HSE06 run on rhombohedral ordered Ga0.6Al0.4P0.8Sb0.2 in #160 finished: calculated lowest direct band-gap energy E_dir = 0.792 eV, optical transition energy (median) = 5.153 eV
MN12-SX run on orthorhombic LaSeBr in #62, in the unit cell of LaSeCl finished: calculated lowest direct band-gap energy E_dir = 1.923 eV
r2SCAN run on rhombohedral NbTlBa2O6 in #148, +0.8% [0001] uniaxial strain finished: effective mass of electrons = 0.35 m₀
MS1 run on orthorhombic Pd3Fe8Mn in #47 finished: electronic DOS in a window of about ±0.4 eV centered on the Fermi energy = 0.668 states/eV per atom, spin polarization near EF = -55.14 %, largest atomic spin magnetic moment = 3.766 μB
PBEsol run on SrCu2CdSb2 in P-3m1 finished: lowest zone-centre optic mode frequency (negative when imaginary) = 49.91 1/cm
SevenNet-l3i5 (machine-learned potential) run on triclinic Bi2SO5 in #1, at a pressure of 7.5 GPa finished: volume per atom = 13 Å³/atom
PET-OMat-S (machine-learned potential) run on HgTiPt6 in P4/mmm finished: compression modulus = 198 GPa
r²SCAN+D3(BJ) run on InB3N4 in Imm2, on the lattice of GaB3N4 finished: average distance from each atom to its closest neighbor = 1.487 Å, average nearest-neighbor distance at the 3-coordinate In site = 1.791 Å
PBEsol+SOC run on Fe11Si in Cmmm, spins ferromagnetic finished: calculated band gap Eg = 0.0 eV
PBEsol run on trigonal Mn6CAs2 in #162, at a pressure of 10 GPa finished: calculated band gap Eg = 0.0 eV
PBEsol run on tetragonal Sn4Fe in #124 finished: electronic DOS in a window of about ±0.4 eV centered on the Fermi energy = 0.546 states/eV per atom, GH = 31.01 GPa, VRH Young's modulus = 80.77 GPa, c11 = 109.7 GPa, c12 = 37.16 GPa, c13 = 51.86 GPa
r²SCAN-L run on tetragonal Ga3NiSr in #107 (remark: doubtful: it includes the strain energy of another functional's geometry) finished: ΔEf = -0.5 eV/atom
r²SCAN+rVV10 run on tetragonal In8CuAuNi2 in #89 finished: ΔEf = -0.1 eV/atom
OFR2 run on orthorhombic ZrPtCoSi2 in #22 finished: electronic DOS in a window of about ±0.4 eV centered on the Fermi energy = 0.588 states/eV per atom
optPBE-vdW run on La3RuSn in Pm-3m, at 1 GPa finished: calculated band gap Eg = 0.0 eV
AM05 run on NiAs-type PtSb in #194 finished: volume per atom = 20 Å³/atom; vs measured: volume = 20.20 Å³/atom (diffraction)
LDA run on trigonal SnZrSe2Te2 in #164 finished: electronic DOS in a window of about ±0.4 eV centered on the Fermi energy = 0.307 states/eV per atom
MACE-MPA-0 (machine-learned potential) run on triclinic B5P2AsSb2 in #1, P1 site ordering, fraction of unlike pairs = 56% finished: volume per atom = 15 Å³/atom
AM05 run on tetragonal CoFe2 in #139 (remark: doubtful: it includes the strain energy of another functional's geometry) finished: ΔEf = 0.0 eV/atom
PET-OMat-S+D3(BJ) (machine-learned potential) run on monoclinic Ti3SrBa2O9 in #8 finished: volume per atom = 13 Å³/atom
r2SCAN run on rhombohedral TiCsS2 in #160 (remark: doubtful) finished: electronic DOS in a window of about ±0.2 eV centered on the Fermi energy = 0.344 states/eV per atom, avg. Fermi velocity vF = 1.997 10⁵ m/s
PBEsol run on orthorhombic InAuCoSb in #31 finished: volume per atom = 19 Å³/atom
HSE06 run on TiSnS2Se2 in C2/m finished: electronic DOS in a window of about ±0.2 eV centered on the Fermi energy = 0.108 states/eV per atom
PBEsol run on tetragonal InMnZr2 in #123 finished: c11 = 224.2 GPa, c12 = 63.42 GPa, c13 = 103.6 GPa, c33 = 123.2 GPa, polycrystalline Poisson's ratio ν (Hill average) = 0.359, longitudinal sound speed in the polycrystalline material = 4.653 km/s